First-principles data

* GeTa2Te (space group Imm2), ε_biax = -3% in the (010) plane: CHGNet 0.3.0 (machine-learned potential) (remark: doubtful: it relaxed to a cell whose proportions differ from the given one's by over 8%) volume 20.5 Å³/atom
* CdSeTeZn (space group R3m), uniaxial [1-100] strain of +0.5%: DFT-PBEsol volume 28.1 Å³/atom
* GeI3Na (space group Pm-3m): TPSS volume 39.9 Å³/atom
* PdPtTe2 (space group Pmmm), uniaxial [001] strain of +3%: DFT-PBE volume 28.0 Å³/atom
* GeO8TiZr2 (space group Cm), under an applied pressure of 5 GPa: PET-MAD-S 1.6 (machine-learned potential) volume 12.8 Å³/atom
* δ-GaSe (space group P63mc): r2SCAN+D3(BJ) volume 24.5 Å³/atom; vs observed: volume = 24.41 Å³/atom (diffraction)
* defect chalcopyrite HgIn2Te4 (space group I-4): DFT-PBEsol volume 34.2 Å³/atom; vs observed: volume = 33.81 Å³/atom (diffraction)
* CuAl2-type BFe2: DFT-PBE volume 9.0 Å³/atom; vs observed: volume = 9.24 Å³/atom (diffraction)